Computed values

According to DFT-r2SCAN, a freestanding sheet of BAs has a calculated VBM–CBM gap of 1.0 eV. According to HSE06@PBE, ordered Sn0.5Ge0.5Si2N4 (Pm, No. 6) (+3% axial strain in the [001] direction) has a calculated VBM–CBM gap of 4.1 eV. At the DFT (LDA) level, ordered Na0.5Li0.5S (P63/mmc, No. 194) (biaxial ε∥ = +1.5%, (0001) plane) shows a harmonic mean of the directional hole effective masses of 0.678 mₑ, an elastic strain energy of 1.957 meV per atom and an average in-plane stress (σxx + σyy)/2 (tensile > 0) of 1.202 GPa. At the DFT-PBE level, La2ScInO6 (Fm-3m, No. 225) (cell parameters taken from La2ScTiO6) shows a calculated VBM–CBM gap of 2.3 eV. According to GFN1-xTB (tight binding), CoNi3Si8 (Cmmm, No. 65) (-3% axial strain in the [001] direction) has a volume of 15 Å3/atom. At the rVV10 level, ScGe2SbTe5 (P3m1, No. 156) shows a harmonic mean of the directional hole effective masses of 0.157 mₑ, a Voigt–Reuss–Hill shear modulus of 21.66 GPa, an aggregate Young's modulus Y (VRH) of 55.36 GPa, an elastic constant C11 of 77.29 GPa and an elastic constant C12 of 22.45 GPa. At the WC level, Ag6PbO5 (I4mm, No. 107) (cell parameters taken from Na6PbO5) (remark: doubtful) shows an average DOS within approximately ±0.4 eV of the Fermi level of 0.249 states/eV per atom. At the HSEsol level, a freestanding sheet of ScSbSTe2 (remark: doubtful: the step to a band edge, which was taken from another method's bands, may not hold here) shows an electron affinity of 4.6 eV. At the DFT-PBEsol level, TaTi3Si4 (Pmmm, No. 47) (+0.8% axial strain in the [100] direction) shows a unit-cell edge length a of 3.583 Å, a b-axis lattice constant of 4.310 Å, a cell parameter along the c axis of 7.521 Å, a density of 6.246 g/cm^3, a mean nearest-neighbour (NN) spacing of 2.589 Å and a d_min(Ti–first shell) of 2.571 Å. According to r²SCAN+rVV10, AuO2 (Cmcm, No. 63) (biaxial ε∥ = -1.5%, (001) plane) has an average DOS within approximately ±0.2 eV of the Fermi level of 0.764 states/eV per atom. According to DFT (LDA), In6PNAs2Sb2 (Cm) has a calculated VBM–CBM gap of 0.0 eV. According to DFT-PBEsol, Fe3N (P6322, No. 182) (biaxial ε∥ = +2%, (11-20) plane) has a volume of 10 Å3/atom. Experiment gives unstrained Fe3N (P6322) a volume of 10.58 Å³/atom (diffraction).